How well do first-principles methods describe Cu2FeSnS4 (I-42m)?

Lattice constant a
- calculated, DFT-PBE: 5.474 Å
- experiment: 5.453 Å (stannite)
- experiment: 5.46 Å (stannite, 300 K)
- experiment: 5.47 Å (tI16 sphalerite superstructure)
- experiment: 5.454 Å (tetragonal (stannite))

Formation energy
- calculated, r²SCAN+rVV10: -0.474 eV/atom
- calculated, DFT-r2SCAN: -0.476 eV/atom
- calculated, SevenNet-0 (machine-learned potential): -0.356 eV/atom
- calculated, DFT-PBE: -0.337 eV/atom
- calculated, MACE-MPA-0 (machine-learned potential): -0.341 eV/atom
- calculated, DFT (LDA): -0.459 eV/atom
- experiment: -417.3 kJ/mol, or -0.5406 eV/atom (formation enthalpy, 298.15 K, calorimetry of reaction from binary sulfides)

Volume
- calculated, PET-OMat-S (machine-learned potential): 19.96 Å³/atom
- calculated, DFT-r2SCAN: 19.71 Å³/atom
- calculated, DFT-PBE: 20.09 Å³/atom
- calculated, MACE-MPA-0 (machine-learned potential): 20.12 Å³/atom
- calculated, DFT (LDA): 18.58 Å³/atom
- calculated, r²SCAN+rVV10: 19.45 Å³/atom
- calculated, SevenNet-0 (machine-learned potential): 19.99 Å³/atom
- experiment: 19.91 Å³/atom (diffraction)